Computed values

formula  space group  case  theory  result  observed
SrMgCd$_{5}$  I$\bar{4}$m2, no. 119  -  r2SCAN+D4  density of states N(E) averaged over approximately E$_{F}$ ± 0.2 eV 0.292 states/eV per atom  -
V2MoAu  P4/nmm  -  r2SCAN+D3(BJ)  density of states N(E) averaged over approximately E$_{F}$ ± 0.2 eV 0.736 states/eV per atom  -
MnP-type nickel monosilicide  Pnma, no. 62  under uniaxial strain of +1.5% in the [010] direction  rev-vdW-DF2  density of states N(E) averaged over approximately E$_{F}$ ± 0.2 eV 0.267 states/eV per atom; strain energy E$_{s}$ 1.015 meV atom⁻¹; uniaxial normal stress (compression negative) 2.038 GPa  -
LaMnGe  P4/nmm, no. 129  -  WC  density of states N(E) averaged over approximately E$_{F}$ ± 0.2 eV 0.801 states/eV per atom; spin polarization P close to the Fermi level -70.70 %; largest single-site spin moment (m$_{max}$) 2.027 μB  ordered moment 3.58 μB (for Mn, 2 K, neutron powder diffraction)
Ge3N2  R-3m  -  r²SCAN  density of states N(E) averaged over approximately E$_{F}$ ± 0.2 eV 0.215 states/eV per atom  -
CdGa$_{3}$  P4/mmm, no. 123  using the MgGa$_{3}$ cell parameters  HSE  density of states N(E) averaged over approximately E$_{F}$ ± 0.2 eV 0.282 states/eV per atom; ⟨v$_{F}$⟩ 16.60 10⁵ m/s  -
potassium dysprosium telluride KDyTe2  No. 166  -  GGA-PBEsol  density of states N(E) averaged over approximately E$_{F}$ ± 0.2 eV 1.676 states/eV per atom; ⟨v$_{F}$⟩ 0.551 10⁵ m/s; spin polarization P close to the Fermi level -91.85 %; largest single-site spin moment (m$_{max}$) 4.674 μB; arithmetic mean of the Voigt and Reuss shear moduli 15.59 GPa; Young's modulus (Voigt–Reuss–Hill average) 39.52 GPa  -
PtNi$_{5}$  P$\bar{6}$m2, no. 187  (0001)-plane biaxial strain: -0.75%  GGA-PBEsol  density of states N(E) averaged over approximately E$_{F}$ ± 0.2 eV 1.997 states/eV per atom; spin polarization P close to the Fermi level -81.61 %; largest single-site spin moment (m$_{max}$) 0.721 μB; strain energy E$_{s}$ 1.821 meV atom⁻¹; mean in-plane stress σ$_{∥}$ (positive = tensile) -3.167 GPa  -
WMoSi$_{3}$C$_{5}$  R3m, no. 160  -  HSE  density of states N(E) averaged over approximately E$_{F}$ ± 0.2 eV 0.241 states/eV per atom  -
VMo$_{2}$NbC$_{4}$  Cmmm, no. 65  -  HSE12s  density of states N(E) averaged over approximately E$_{F}$ ± 0.2 eV 0.407 states/eV per atom  -
NiAg$_{2}$In$_{4}$  R$\bar{3}$m, no. 166  -  HSE  density of states N(E) averaged over approximately E$_{F}$ ± 0.2 eV 0.398 states/eV per atom  -
SbGa$_{3}$NAs$_{3}$  Pm, no. 6  -  r²SCAN  density of states N(E) averaged over approximately E$_{F}$ ± 0.2 eV 0.105 states/eV per atom  -
ZrNbGaC  P6$_{3}$mc, no. 186  -  r2SCAN-L  density of states N(E) averaged over approximately E$_{F}$ ± 0.2 eV 0.308 states/eV per atom  -
Y$_{2}$AlSi$_{2}$  Immm, no. 71  (001)-plane biaxial strain: +0.5%  GGA-PBEsol  density of states N(E) averaged over approximately E$_{F}$ ± 0.2 eV 0.492 states/eV per atom; strain energy E$_{s}$ 0.548 meV atom⁻¹; mean in-plane stress σ$_{∥}$ (positive = tensile) 0.902 GPa  -
CuAl$_{7}$  Fm$\bar{3}$m, no. 225  -  PBEsol+SOC  density of states N(E) averaged over approximately E$_{F}$ ± 0.2 eV 0.309 states/eV per atom  -
HfTiMnCo  P4mm, no. 99  -  r²SCAN  density of states N(E) averaged over approximately E$_{F}$ ± 0.2 eV 0.431 states/eV per atom; ⟨v$_{F}$⟩ 3.121 10⁵ m/s  -
VGa  Cmcm, no. 63  +1.5% biaxial (001) strain at constant perpendicular cell length  r²SCAN  density of states N(E) averaged over approximately E$_{F}$ ± 0.2 eV 0.501 states/eV per atom; ⟨v$_{F}$⟩ 2.904 10⁵ m/s; strain energy E$_{s}$ 6.516 meV atom⁻¹; mean in-plane stress σ$_{∥}$ (positive = tensile) 4.779 GPa  -
Ti6InPb  Pm-3  -  r²SCAN  density of states N(E) averaged over approximately E$_{F}$ ± 0.2 eV 1.504 states/eV per atom; arithmetic mean of the Voigt and Reuss shear moduli 45.42 GPa; Young's modulus (Voigt–Reuss–Hill average) 120.5 GPa; elastic stiffness coefficient c$_{11}$ 211.4 GPa; elastic stiffness coefficient c$_{12}$ 68.03 GPa; elastic stiffness coefficient c$_{44}$ 33.17 GPa  -
BaSrPt2Ge6  Amm2  -  r²SCAN  density of states N(E) averaged over approximately E$_{F}$ ± 0.2 eV 0.319 states/eV per atom  -
ScPdGa  P$\bar{6}$m2, no. 187  -  vdW-DF2  density of states N(E) averaged over approximately E$_{F}$ ± 0.2 eV 0.675 states/eV per atom; ⟨v$_{F}$⟩ 4.023 10⁵ m/s  -
NiCu  Pm$\bar{3}$m, no. 221  -  HSE  density of states N(E) averaged over approximately E$_{F}$ ± 0.2 eV 0.536 states/eV per atom; spin polarization P close to the Fermi level -58.96 %; largest single-site spin moment (m$_{max}$) 0.821 μB  -
WNi$_{6}$Sn  P4/mmm, no. 123  -  DFT-LDA  density of states N(E) averaged over approximately E$_{F}$ ± 0.2 eV 0.961 states/eV per atom  -
rock-salt niobium carbide  -  -  r²SCAN  density of states N(E) averaged over approximately E$_{F}$ ± 0.2 eV 0.352 states/eV per atom; ⟨v$_{F}$⟩ 8.441 10⁵ m/s  -
ZrHfCN  I$\bar{4}$m2, no. 119  -  HISS  density of states N(E) averaged over approximately E$_{F}$ ± 0.2 eV 0.167 states/eV per atom  -